DFT results

tetragonal AlB2P2As (space group No. 119), -1.5% (100) biaxial strain | r²SCAN+D4 | volume: 14.6 Å³ per atom
monoclinic Ti2CuSb2P (space group No. 8) | GGA-PBEsol | volume: 17.5 Å³ per atom
tetragonal ZnRb2Cl2Br2 (space group No. 139) | HSE | volume: 31.0 Å³ per atom
tetragonal ZnNi2Pd (space group No. 123) | GGA-PBEsol | volume: 12.1 Å³ per atom
hexagonal Al3CoIr2Ti3 (space group No. 189) | SevenNet-l3i5 (machine-learned potential) | volume: 14.6 Å³ per atom
orthorhombic zinc germanium dinitride | MACE-MPA-0 (machine-learned potential) | volume: 11.8 Å³ per atom [observed: volume 11.40 Å³/atom (diffraction)]
Ba2RuCdO6 (space group C2/m) | HSE (remark: doubtful: the cell isn't fully relaxed) | volume: 14.2 Å³ per atom
tetragonal ZnAg2 (space group No. 139) | optB88-vdW | volume: 17.1 Å³ per atom
orthorhombic In3ScO4Cl2Br2 (space group No. 42) | DFT-LDA | volume: 19.2 Å³ per atom
cubic CuCa4 (space group No. 221) | GGA-PBEsol | volume: 35.4 Å³ per atom
orthorhombic AuCu2 (space group No. 71) | GGA-PBEsol | volume: 13.3 Å³ per atom
AgAlO2 (space group I-42d) | r²SCAN | volume: 12.7 Å³ per atom [observed: AgAlO2 (P63/mmc): volume 11.09 Å³/atom (diffraction)]
Zr4TiZn (space group P4/mmm) | optB88-vdW | volume: 20.5 Å³ per atom
cubic Si4C3Ge (space group No. 215), -3% (001) biaxial strain | MS-PBEl | volume: 12.3 Å³ per atom
orthorhombic Co2ZnMg2O5 (space group No. 44) | PBEsol+U | volume: 11.9 Å³ per atom
orthorhombic Hg4S2SeTe (space group No. 38) | r²SCAN+SOC | volume: 28.9 Å³ per atom